DFT results

rVV10 gives ZrVCSi (P-3m1) an atomic volume of 14.0 A^3/atom.
r2SCAN meta-GGA predicts that V4N (Cmmm) has an atomic volume of 11.7 A^3/atom.
DFT-LDA predicts that CePdP (P63/mmc) has an atomic volume of 18.9 A^3/atom.
LAK gives AlW3 (P4/mmm) an atomic volume of 16.0 A^3/atom.
As measured, unstrained FeSi2 (P4/mmm) has a volume of 12.88 Å³/atom (diffraction). DFT-LDA predicts that fluorite-type iron disilicide (+1% isotropic strain within the (111) plane) has an atomic volume of 12.5 A^3/atom.
GFN1-xTB (tight binding) predicts that B5N3As2 (Imm2) has an atomic volume of 8.6 A^3/atom.
r2SCAN meta-GGA predicts that tricopper silicide (P63/mmc) has an atomic volume of 11.7 A^3/atom.
AM05 gives CaSc2AlO (P4/mmm) an atomic volume of 18.0 A^3/atom.